Computed values

Formula; Space group; Case; expt.; Method; Remark; Result
trigonal KLaSe2; P-3m1; -; -; WC; -; formation energy per atom -1.82 eV/atom
tetragonal Zr4RuPd; P4/mmm; -; -; DFT (PBEsol); -; atomic volume 18.9 A^3/atom
rhombohedral AgI3; R-3m; -; -; DFT (PBEsol); -; atomic volume 37.6 A^3/atom
rhombohedral KFe2IO6; R3; -; -; HSE06 hybrid DFT; -; "theoretical lowest direct bandgap 3.708 eV; highest spin moment of any atom 4.046 μ_B"
rhombohedral GaAl3P2Bi2; R3m; biaxially strained by +1.5% in the (0001) plane; -; HSE03; -; "strain energy 4.483 meV atom⁻¹; average in-plane stress (tensile positive) 1.829 GPa"
hexagonal MgSn5; P-62m; +2.25% axial strain in the [0001] direction; -; DFT (PBEsol); -; lowest zone-center optical phonon frequency (negative if imaginary) 16.24 1/cm
In2Al3As3P2; R3m; at 1.5 GPa; -; r2SCAN meta-GGA; -; atomic volume 23.5 A^3/atom
rhombohedral Sn2Ge3; R-3m; -; -; DFT (PBEsol); -; density of states within about 0.2 eV of the Fermi energy 0.098 states/eV per atom
cubic Zr3Pt; Pm-3n; -; -; DFT (PBEsol); without LO-TO splitting; highest optical phonon frequency at Γ 245 1/cm
Sc2TeS; P63/mmc; -2.4% biaxial strain in the (0001) plane; -; DFT (PBEsol); -; electron-phonon resistivity at 300 K 20.1 μΩ cm
Cd3Hg2Zn2S7; R3m; -; -; DFT (PBEsol); -; conduction-band effective mass 0.07 m₀
tetragonal Be2CuAlTe4; I-42m; at 1.5 GPa; -; PET-OMat-S (machine-learned potential); without LO-TO splitting; highest optical phonon frequency at Γ 476 1/cm
hexagonal ZnAlB4; P6/mmm; -; -; MACE-MPA-0 (machine-learned potential); doubtful: the cell is unstable against strain in DFT; "elastic modulus C11 400.2 GPa; elastic modulus C12 175.8 GPa; elastic modulus C13 114.8 GPa; elastic modulus C33 367.9 GPa; elastic modulus C44 -45.28 GPa"
orthorhombic VAu4; Fmmm; -; -; r2SCAN meta-GGA; -; density of states within about 0.4 eV of the Fermi energy 0.626 states/eV per atom
Cs3RbLi2P2; Pm; +3% uniaxial strain along [100], other dimensions held; -; HSEsol; -; theoretical lowest direct bandgap 1.442 eV
cubic aluminum nitride; F-43m; -; AlN (P63mc): volume = 10.43 Å³/atom (diffraction); DFT (PBEsol); -; atomic volume 10.5 A^3/atom